DFT results

r2SCAN predicts that TaNi2 [I4/mmm] (+2.25% biaxial strain in the (100) plane) has an atomic volume of 13.1 Å^3/atom. Experiment gives unstrained TaNi2 (I4/mmm) a volume of 13.11 Å³/atom (diffraction).